First-principles data

Rb2AgAuCl5F (Fmm2)
functional: PBEsol
harmonic average of the effective mass of holes over crystal directions: 0.400 m₀

BaTl2Se2O8 (R-3m)
functional: PBEsol
remark: doubtful
harmonic average of the effective mass of holes over crystal directions: 2.457 m₀

Ti3Si5C8 (P3m1)
functional: r²SCAN
harmonic average of the effective mass of holes over crystal directions: 0.589 m₀

ZnAl2S2TeSe (P1)
functional: PBEsol+D3(BJ)
harmonic average of the effective mass of holes over crystal directions: 0.988 m₀

Ag4SiGeS6 (Cm), P = 8 GPa
functional: PBEsol+D3(BJ)
harmonic average of the effective mass of holes over crystal directions: 0.825 m₀

Mg2ScSbO6 (R3)
functional: HSE06
remark: doubtful
harmonic average of the effective mass of holes over crystal directions: 2.111 m₀

BaYSe2F (P4/mmm)
functional: r²SCAN
harmonic average of the effective mass of holes over crystal directions: 0.473 m₀
modulus of rigidity (Hill average): 33.76 GPa
isotropic Young's modulus in the Voigt–Reuss–Hill (VRH) scheme: 85.27 GPa
elastic constant C11: 125.7 GPa
elastic constant C12: 31.38 GPa

GaAlPAs (P3m1)
functional: BEEF-vdW
harmonic average of the effective mass of holes over crystal directions: 0.186 m₀

AlAsO4 (C2221), -1% biaxial strain in the (001) plane
functional: r²SCAN
harmonic average of the effective mass of holes over crystal directions: 2.649 m₀
strain energy: 0.727 meV per atom
half-trace of the in-plane stress tensor (compression negative): -0.435 GPa

beta-Mg2P2O7
functional: mBJ
remark: doubtful
harmonic average of the effective mass of holes over crystal directions: 2.872 m₀

Sr2AuP (R3m)
functional: r²SCAN
remark: doubtful
harmonic average of the effective mass of holes over crystal directions: 1.656 m₀

cubic perovskite CsPbBr3, -4.5% uniaxial deformation along [001], cell otherwise fixed
functional: PBEsol
harmonic average of the effective mass of holes over crystal directions: 0.107 m₀
strain energy: 16.11 meV per atom
uniaxial stress (tension positive): -3.062 GPa
lab value: unstrained CsPbBr3 (Pnma): hole mass 0.26 m_e (angle-resolved photoelectron spectroscopy)

Ba3Sc2Bi4 (C2/m), (100) in-plane biaxial strain of +0.75%
functional: WC
harmonic average of the effective mass of holes over crystal directions: 0.503 m₀

pyrite PtN2
functional: r²SCAN
harmonic average of the effective mass of holes over crystal directions: 0.268 m₀

K2LiGaF6 (Fm-3m), P = 7.5 GPa
functional: r²SCAN
remark: doubtful
harmonic average of the effective mass of holes over crystal directions: 2.335 m₀

KMg4PAs2 (P4/mmm)
functional: PBEsol
harmonic average of the effective mass of holes over crystal directions: 0.592 m₀
modulus of rigidity (Hill average): 12.37 GPa
isotropic Young's modulus in the Voigt–Reuss–Hill (VRH) scheme: 32.50 GPa
elastic constant C11: 86.76 GPa
elastic constant C12: 14.19 GPa